PBEsol predicts that the (100) surface of Ta2NbWRu2 (Cmmm) (8.9 Å film) has a surface energy of 2.80 J/m².
BEEF-vdW gives the (010) surface of KMnF₄ (potassium tetrafluoromanganate(III)) (P2₁/c) (3.8 Å film) a net magnetic moment of 0.67 μB per atom.
MN15 gives a Re_{Li} center (3-fold site) in Li₂O (lithia) (Pnma) (6.25% Re) (remark: doubtful) a computed widest gap near the Fermi level of 4.483 eV. Experimentally, undoped Li2O (Fm-3m) has a band gap of 8.0 eV (single crystal).
r²SCAN predicts that a neutral Si vacancy (site 2 of 6) in Sn2Si3 (Cm) (30-atom cell) has a largest shift of a host atom of 2.099 Å.
EAM (force field) predicts that Pt2Pd5 (C2/m) has a volume of 14.6 Å³ per atom.
HSE06 predicts that the (100) surface of PtRu₆ (C2/m) (13.3 Å film) has a computed band gap of 0.00 eV.
PBEsol predicts that CuPtLa₂Ge₄ (Amm2) (remark: without LO-TO splitting) has a highest zone-center phonon frequency of 249 cm⁻¹.
PET-OMat-S (machine-learned potential) predicts that AgCuP₂Se₂ (Pmc2₁) has a bulk modulus of 57 GPa.
HSE06 gives Pb4AsI5 (C2/m) a formation energy of -0.63 eV per atom.
BEEF-vdW gives the (110) surface of Co₂C (dicobalt carbide) (Pnnm) (12.2 Å film) (remark: doubtful: it includes the strain energy of another functional's geometry) a surface energy of 2.18 J/m².
PBEsol predicts that As substituting for S (site 2 of 3) in Ag2CdGeS4 (Pmn21) (1 in 16) (remark: doubtful: the moment doesn't fit the electron count, so bands are partly filled on this k-mesh) has a computed gap between filled and empty levels of 0.000 eV.
HSE06 gives the (100) surface of AgZn2GaO4 (I-42m) (12.0 Å film) an ionization potential of 7.63 eV.
WC gives IrSiTe (P2₁/c) (remark: doubtful: it includes the strain energy of another functional's geometry) a formation energy of -0.51 eV per atom.
PBEsol gives Al₃Ti₂Zr₂ (Cmmm) a volume of 17.6 Å³ per atom.
HSE06 gives a v_{Si} (q = 0) center (site 2 of 3) in GeSi₅ (P2/c) (48-atom cell) a computed widest gap near the Fermi level of 0.246 eV and a computed gap between filled and empty levels of 0.246 eV.
mBEEF gives the (110) surface of SrBiO2Br (P21/m) (10.8 Å film) a computed smallest direct gap of 3.588 eV.
rVV10 predicts that Sn₂SSe₃ (Cm) has a hole mass (harmonic mean over directions) of 0.656 m_e, a shear modulus (Hill average) of 17.46 GPa, a Young's modulus (Hill average) of 44.85 GPa and a Poisson's ratio (Hill average) of 0.284.
HSE06 gives Nb substituting for Se in MgSeO4 (I-4) (1 in 8) a substitution energy of -3.68 eV.
HSE06 predicts that the (110) surface of Heusler SnNiRh₂ (6.5 Å film) has a computed band gap of 0.00 eV.
PBEsol gives a Hᵢ (q = 0) center in Ni₄PdPt (F4̄3m) (24-atom cell, from the pure elements) a formation energy of 0.06 eV.
PBEsol gives a v_{N} (q = 0) center in ZrCrCN (R3m) (28-atom cell) (remark: not the ground state) a density of states within about 0.4 eV of the Fermi level of 0.579 states/eV per atom, a spin polarisation near the Fermi level of 42.75 %, a net spin moment of the cell of 12.97 μB and a largest spin moment on one atom of 1.848 μB.
r²SCAN gives LaPd4Hg (F-43m) a density of states within about 0.4 eV of the Fermi level of 0.395 states/eV per atom.
HISS gives Zn₄CdS₅ (Imm2) a computed band gap of 3.42 eV. Experimentally, Zn4CdS5 (alloy, F-43m) has a band gap of 3.25 eV (film, 190 nm, optical absorption).
PBEsol gives Zn₂PdMg₄ (R3̄m) a density of states within about 0.2 eV of the Fermi level of 0.316 states/eV per atom, a shear modulus (Hill average) of 22.06 GPa, a Young's modulus (Hill average) of 58.56 GPa, an elastic constant C11 of 102.9 GPa, an elastic constant C12 of 54.23 GPa and an elastic constant C13 of 23.45 GPa.